Formula; Space group; System; Method; Remark; Computed direct gap E_g,dir [eV]; measured
K2AgSbF6; Fm-3m; -; r2SCAN; -; 3.177; -
Zn2SSe; Cm; -; HSE06@PBE; -; 2.784; -
ZnGa6SiN8; Pm; on the lattice of ZnIn6SiN8; PBEsol; -; 0.324; -
MgZnO2; P3m1; -; HSE06@PBE; -; 3.491; MgZnO2 (alloy, P63mc): band gap 4.5 eV (film)
SnSe; -; 2D sheet, under an in-plane biaxial strain of +4.5%; revPBE; doubtful: the k-points may have missed a band edge, or a crossing of bands; 1.191; -
Na2SnMoO6; R-3; -; HSE06; -; 3.829; -
K3Cl2Br; P-6m2; with the lattice vectors of Rb3Cl2Br; PBE+D3(BJ); -; 4.150; -
4H-Ge; P63/mmc; -1.2% biaxial strain in the (0001) plane; HSE06; -; 0.441; -
KScHf2O6; Amm2; -; SCAN; -; 4.127; -
WMoS3Se; P3m1; -; GFN1-xTB (tight binding); -; 1.237; -
BaPbTeSe; R3m; -; r2SCAN; -; 1.973; -
M'-YTaO4; P2/c; (001) biaxial strain, ε = -0.75%; HSE06; -; 6.020; unstrained YTaO4 (C2/c): optical gap 5.0 eV (single crystal, absorption edge from Tauc plots of polarized transmittance)